First-principles data

r²SCAN shifted to the HSE06 gap run on H2Mg (Pbca) finished: static refractive index n(0) = 2.00, high-frequency dielectric constant ε∞ = 3.99, refractive index at 589 nm = 2.06, birefringence Δn at long wavelengths = 0.022, refractive-index anisotropy at 589 nm = 0.027, Abbe's number = 22; vs lab value: H2Mg (alpha, rutile type, P42/mnm): refractive index = 1.96 (at 589.3 nm, along c, optical measurement)
r²SCAN+U shifted to the HSE06 gap run on CrF6Np (R-3) finished: static refractive index n(0) = 1.69, high-frequency dielectric constant ε∞ = 2.85, refractive index at 589 nm = 1.85, birefringence Δn at long wavelengths = 0.075, refractive-index anisotropy at 589 nm = 0.114, absorption threshold for vertical transitions at α = 1 μm⁻¹ = 2.53 eV
r²SCAN shifted to the HSE06 gap run on Zr(AsO4)F (C2/m) finished: static refractive index n(0) = 1.80, high-frequency dielectric constant ε∞ = 3.25, refractive index at 589 nm = 1.83, birefringence Δn at long wavelengths = 0.062, refractive-index anisotropy at 589 nm = 0.065, Abbe's number = 47
r²SCAN+rVV10 shifted to the HSE06 gap run on C14H18Cl2N2O2 (P-1) finished: static refractive index n(0) = 1.74, high-frequency dielectric constant ε∞ = 3.03, refractive index at 589 nm = 1.78, birefringence Δn at long wavelengths = 0.241, refractive-index anisotropy at 589 nm = 0.288, Abbe's number = 25
r²SCAN+rVV10 shifted to the HSE06 gap run on C4H16I4N2O2Pb (P21/c) finished: static refractive index n(0) = 2.04, high-frequency dielectric constant ε∞ = 4.18, refractive index at 589 nm = 2.20, birefringence Δn at long wavelengths = 0.054, refractive-index anisotropy at 589 nm = 0.124, absorption threshold for vertical transitions at α = 1 μm⁻¹ = 2.61 eV
r²SCAN+rVV10 shifted to the HSE06 gap run on PdGa2Br8 (C2/m) finished: static refractive index n(0) = 1.99, high-frequency dielectric constant ε∞ = 3.95, refractive index at 589 nm = 2.09, birefringence Δn at long wavelengths = 0.229, refractive-index anisotropy at 589 nm = 0.315, Abbe's number = 10
r²SCAN shifted to the HSE06 gap run on LiO3Ta (P213) finished: static refractive index n(0) = 2.08, high-frequency dielectric constant ε∞ = 4.33, refractive index at 589 nm = 2.13, Abbe's number = 30, absorption threshold for vertical transitions at α = 1 μm⁻¹ = 5.31 eV, theoretical absorption onset relative to the band gap = 0.14 eV; vs lab value: LiO3Ta (R3c): refractive index = 2.176 (single crystal, n0), electronic permittivity = 4.527 (single crystal, along c, 300 K, polarized infrared reflectivity)
r²SCAN shifted to the HSE06 gap run on Ba2O4Zr (Pbam) finished: static refractive index n(0) = 1.99, high-frequency dielectric constant ε∞ = 3.95, refractive index at 589 nm = 2.03, birefringence Δn at long wavelengths = 0.045, refractive-index anisotropy at 589 nm = 0.050, Abbe's number = 36
r²SCAN+rVV10 shifted to the HSE06 gap run on Cs2S4TbY (P-3m1) finished: static refractive index n(0) = 2.17, high-frequency dielectric constant ε∞ = 4.72, refractive index at 589 nm = 2.27, birefringence Δn at long wavelengths = 0.049, refractive-index anisotropy at 589 nm = 0.061, Abbe's number = 16
r²SCAN shifted to the HSE06 gap run on CaPdAs (Pnma) finished: static refractive index n(0) = 5.10, high-frequency dielectric constant ε∞ = 26.0, refractive index at 589 nm = 4.15, birefringence Δn at long wavelengths = 2.893, refractive-index anisotropy at 589 nm = 0.883, absorption threshold for vertical transitions at α = 1 μm⁻¹ = 0.69 eV
r²SCAN+U shifted to the HSE06 gap run on B2K2O6U (R-3m) finished: static refractive index n(0) = 1.71, high-frequency dielectric constant ε∞ = 2.92, refractive index at 589 nm = 1.73, birefringence Δn at long wavelengths = 0.076, refractive-index anisotropy at 589 nm = 0.083, Abbe's number = 44
r²SCAN shifted to the HSE06 gap + SOC run on KPbLaBr6 (P-31c) finished: static refractive index n(0) = 1.84, high-frequency dielectric constant ε∞ = 3.38, refractive index at 589 nm = 1.89, birefringence Δn at long wavelengths = 0.044, refractive-index anisotropy at 589 nm = 0.051, Abbe's number = 23
r²SCAN shifted to the HSE06 gap + SOC run on Bi(AsF6)F2 (P21/m) finished: static refractive index n(0) = 1.60, high-frequency dielectric constant ε∞ = 2.56, refractive index at 589 nm = 1.62, birefringence Δn at long wavelengths = 0.035, refractive-index anisotropy at 589 nm = 0.037, Abbe's number = 45
r²SCAN+rVV10 shifted to the HSE06 gap run on Cl6CsK2La (R3) finished: static refractive index n(0) = 1.56, high-frequency dielectric constant ε∞ = 2.44, refractive index at 589 nm = 1.58, birefringence Δn at long wavelengths = 0.004, refractive-index anisotropy at 589 nm = 0.004, Abbe's number = 49
r²SCAN shifted to the HSE06 gap run on pyrochlore Bi2O7Sn2 finished: static refractive index n(0) = 2.25, high-frequency dielectric constant ε∞ = 5.07, refractive index at 589 nm = 2.33, Abbe's number = 22, absorption threshold for vertical transitions at α = 1 μm⁻¹ = 4.31 eV, theoretical absorption onset relative to the band gap = 0.49 eV
r²SCAN+rVV10 shifted to the HSE06 gap run on SeTe3Zn4 (P-43m) finished: static refractive index n(0) = 2.68, high-frequency dielectric constant ε∞ = 7.16, refractive index at 589 nm = 3.00, absorption threshold for vertical transitions at α = 1 μm⁻¹ = 2.12 eV, theoretical absorption onset relative to the band gap = 0.04 eV, absorption threshold for vertical transitions at α = 10 μm⁻¹ = 3.37 eV
r²SCAN+rVV10 shifted to the HSE06 gap run on C16H13ClO2 (P21) finished: static refractive index n(0) = 1.90, high-frequency dielectric constant ε∞ = 3.60, refractive index at 589 nm = 2.02, birefringence Δn at long wavelengths = 0.497, refractive-index anisotropy at 589 nm = 0.661, Abbe's number = 8.1
r²SCAN+rVV10 shifted to the HSE06 gap run on C9H14N4O (P-1) finished: static refractive index n(0) = 1.66, high-frequency dielectric constant ε∞ = 2.76, refractive index at 589 nm = 1.68, birefringence Δn at long wavelengths = 0.160, refractive-index anisotropy at 589 nm = 0.171, Abbe's number = 51
r²SCAN shifted to the HSE06 gap run on Rb3AgNp2O9 (P-3m1) finished: static refractive index n(0) = 2.24, high-frequency dielectric constant ε∞ = 5.02, refractive index at 589 nm = 2.40, birefringence Δn at long wavelengths = 0.039, refractive-index anisotropy at 589 nm = 0.075, absorption threshold for vertical transitions at α = 1 μm⁻¹ = 2.72 eV
r²SCAN+rVV10 shifted to the HSE06 gap run on AgCl7Cs2 (I4/mmm) finished: static refractive index n(0) = 2.34, high-frequency dielectric constant ε∞ = 5.48, refractive index at 589 nm = 3.11, birefringence Δn at long wavelengths = 0.115, refractive-index anisotropy at 589 nm = 1.000, absorption threshold for vertical transitions at α = 1 μm⁻¹ = 1.76 eV
r²SCAN shifted to the HSE06 gap run on As4Ge3 (P-43m) finished: static refractive index n(0) = 4.01, high-frequency dielectric constant ε∞ = 16.1, refractive index at 589 nm = 4.77, absorption threshold for vertical transitions at α = 1 μm⁻¹ = 1.10 eV, theoretical absorption onset relative to the band gap = 0.46 eV, absorption threshold for vertical transitions at α = 10 μm⁻¹ = 1.66 eV
r²SCAN+rVV10 shifted to the HSE06 gap run on C18H13ClN2O2 (P-1) finished: static refractive index n(0) = 1.99, high-frequency dielectric constant ε∞ = 3.97, refractive index at 589 nm = 2.21, birefringence Δn at long wavelengths = 0.738, refractive-index anisotropy at 589 nm = 1.121, absorption threshold for vertical transitions at α = 1 μm⁻¹ = 2.58 eV
r²SCAN shifted to the HSE06 gap run on NbO6PrRa2 (C2/m) finished: static refractive index n(0) = 2.07, high-frequency dielectric constant ε∞ = 4.29, refractive index at 589 nm = 2.12, birefringence Δn at long wavelengths = 0.007, refractive-index anisotropy at 589 nm = 0.007, Abbe's number = 30
r²SCAN+U shifted to the HSE06 gap run on PbMoF5 (C2/c) finished: static refractive index n(0) = 1.66, high-frequency dielectric constant ε∞ = 2.77, refractive index at 589 nm = 1.69, birefringence Δn at long wavelengths = 0.038, refractive-index anisotropy at 589 nm = 0.041, Abbe's number = 32
r²SCAN+U shifted to the HSE06 gap run on K2NiO2 (I4/mmm) finished: static refractive index n(0) = 1.73, high-frequency dielectric constant ε∞ = 2.98, refractive index at 589 nm = 1.77, birefringence Δn at long wavelengths = 0.298, refractive-index anisotropy at 589 nm = 0.354, Abbe's number = 20
r²SCAN+U shifted to the HSE06 gap run on O12Rb2TaU3 (C2/m) finished: static refractive index n(0) = 1.96, high-frequency dielectric constant ε∞ = 3.83, refractive index at 589 nm = 2.02, birefringence Δn at long wavelengths = 0.012, refractive-index anisotropy at 589 nm = 0.011, Abbe's number = 21
r²SCAN+rVV10 shifted to the HSE06 gap run on Tl2ReBr6 (Fm-3m) finished: static refractive index n(0) = 2.24, high-frequency dielectric constant ε∞ = 5.03, refractive index at 589 nm = 2.38, absorption threshold for vertical transitions at α = 1 μm⁻¹ = 2.87 eV, theoretical absorption onset relative to the band gap = 0.44 eV, absorption threshold for vertical transitions at α = 10 μm⁻¹ = 2.94 eV
r²SCAN shifted to the HSE06 gap run on Ba5NO18Re3 (P63cm) finished: static refractive index n(0) = 1.98, high-frequency dielectric constant ε∞ = 3.90, refractive index at 589 nm = 2.03, birefringence Δn at long wavelengths = 0.098, refractive-index anisotropy at 589 nm = 0.112, Abbe's number = 26
r²SCAN+rVV10 shifted to the HSE06 gap run on MgTe2Zn (P3m1) finished: static refractive index n(0) = 2.49, high-frequency dielectric constant ε∞ = 6.19, refractive index at 589 nm = 2.71, birefringence Δn at long wavelengths = 0.009, refractive-index anisotropy at 589 nm = 0.046, absorption threshold for vertical transitions at α = 1 μm⁻¹ = 2.35 eV
r²SCAN+U+rVV10 shifted to the HSE06 gap run on Cl5CoHgK (C2/c) finished: static refractive index n(0) = 1.83, high-frequency dielectric constant ε∞ = 3.34, refractive index at 589 nm = 1.88, birefringence Δn at long wavelengths = 0.075, refractive-index anisotropy at 589 nm = 0.088, Abbe's number = 20
r²SCAN+rVV10 shifted to the HSE06 gap run on C13H18BrClO3 (P21) finished: static refractive index n(0) = 1.66, high-frequency dielectric constant ε∞ = 2.77, refractive index at 589 nm = 1.69, birefringence Δn at long wavelengths = 0.089, refractive-index anisotropy at 589 nm = 0.097, Abbe's number = 46
r²SCAN shifted to the HSE06 gap run on BaZnP14 (Pnma) finished: static refractive index n(0) = 3.04, high-frequency dielectric constant ε∞ = 9.24, refractive index at 589 nm = 3.52, birefringence Δn at long wavelengths = 0.161, refractive-index anisotropy at 589 nm = 0.216, absorption threshold for vertical transitions at α = 1 μm⁻¹ = 1.95 eV